Simulation summary

Compound; Symmetry; System; Functional; Remark; Result; lab value
Zr2CrWTa4C8; P-1; -3% biaxial strain in the (001) plane; OFR2; -; "electronic DOS in a window of about ±0.4 eV centered on the Fermi energy 0.303 states/eV per atom; spin polarization near the Fermi level -3.76 %; maximum spin magnetic moment on a single atom 2.131 μB"; -
LiCd₂GaS₄; I4̄; +4.5% biaxial strain in the (001) plane; PBEsol; -; calculated bandgap 1.5 eV; -
BaCa3O4; Cmmm; -; r²SCAN; -; formation enthalpy -3.0 eV/atom; -
YGaO₃; Pm3̄m; -; PBEsol; without LO-TO splitting; highest phonon wavenumber at q = 0 (without LO–TO splitting) 739 cm^-1; -
Fe2Pt7; P-31m; +1.5% uniaxial strain along [0001]; LDA; -; "electronic DOS in a window of about ±0.2 eV centered on the Fermi energy 1.020 states/eV per atom; spin polarization near the Fermi level -22.24 %; maximum spin magnetic moment on a single atom 3.034 μB"; -
CsAuF₄; P4/mmm; -; r²SCAN; -; calculated bandgap 0.0 eV; -
Co2P2O7; C2/m; spins parallel; r²SCAN; -; net magnetic moment μ 0.5 Bohr magnetons per atom; -
Pb2ZrTiO6; P4/mmm; -; HSE06; -; "onset of the high-absorption region (α ≥ 10/μm) 4.172 eV; reflectance at 589 nm 19.15 %; refractive index n (λ = 589 nm) 2.556; extinction coefficient κ (λ = 589 nm) 0.000; refractive index n (λ = 193 nm) 2.338; extinction coefficient κ (λ = 193 nm) 1.744"; PbZr0.5Ti0.5O3 (alloy, P4mm): refractive index 2.54 (film, ellipsometry at 633 nm)
Sc4Ru; R-3m; -; SevenNet-0 (machine-learned potential); -; "elastic constant C44 8.70 GPa; νH 0.409; longitudinal sound velocity vl (polycrystalline) 4.446 km/s; polycrystalline transverse sound velocity 1.742 km/s; elastic Debye temperature θD 212.7 K"; -
InGaS₃; P6₁; -; r²SCAN; -; CBM effective mass 0.25 m_0; -
Mg₃Mn₃Se₂Te₄; P3m1; -; PBEsol; -; formation enthalpy -0.5 eV/atom; -
Nb₂Ir₅Mn; Amm2; -; r²SCAN; -; formation enthalpy -0.6 eV/atom; -